First-principles data

[DFT (r2SCAN)] δ1-MoN, (112̄0) face, film thickness 10.0 Å: vacuum work function = 4.31 eV; vs measured: MoN (phase not stated): work function 5.33 eV (capacitor top electrode material)
[DFT (PBE)] Ba2TaSnO6 in Fm-3m: ΔH_f = -2.55 eV/atom
[DFT (LDA)] rhombohedral MoS₂, freestanding sheet, 3-layer stack: calculated direct band gap = 1.548 eV
[DFT (PBE)] wurtzite CdS in P63mc, (10-10) surface, 18.1 Å film: ionization potential (IP) = 5.96 eV; vs measured: CdS (P63mc): ionisation energy 7.26 eV (photoemission)
[DFT (PBEsol)] Y₃AlN₄ in No. 215, neutral Al vacancy, 32-atom host supercell (remark: doubtful: the moment doesn't fit the electron count, so bands are partly filled on this k-mesh): total magnetization of the cell = 2.178 Bohr magnetons, largest atomic spin magnetic moment = 0.104 Bohr magnetons
[DFT (PBE)] SrMg₂ Laves phase: cell volume per atom = 31.3 Å3/atom; vs measured: volume 31.40 Å³/atom (diffraction)
[PET-OMat-S (machine-learned potential)] FePtSi4 in R-3m: lowest optical-branch frequency at the BZ center (negative for an imaginary mode) = 75.11 1/cm
[DFT (PBE)] AgInSeTe in No. 24, neutral In self-interstitial, 32-atom supercell, referenced to the pure elements (remark: doubtful): E_f = 1.18 eV
[BKS (force field)] rutile-type SiO₂, (001) face, film thickness 8.0 Å: surface energy = 4.22 J/m²; vs measured: SiO2 (amorphous): mean surface energy 0.259 J/m² (296 K, surface in air, HF solution calorimetry)
[r²SCAN+D3(BJ)-ATM] Ti₄O₅ in No. 87, N substitutional on O (5-fold site), 1 out of 20: DOS near E_F (about ±0.4 eV) = 0.398 states/eV per atom
[HSE06+D3(BJ)-ATM] ordered Sc₀.₆Al₀.₂Ga₀.₂N in No. 44 (remark: doubtful: it includes the strain energy of another functional's geometry): energy of mixing ΔE_mix (reference states: Sc₃Al₂N₅ and Sc₃Ga₂N₅, both in space group Immm) = 3.737 meV/atom
[HSE03] ordered Ge₀.₇₅Si₀.₂₅ in No. 115, (100) face, 5.9 Å slab, dangling bonds saturated with H: ionization potential (IP) = 4.95 eV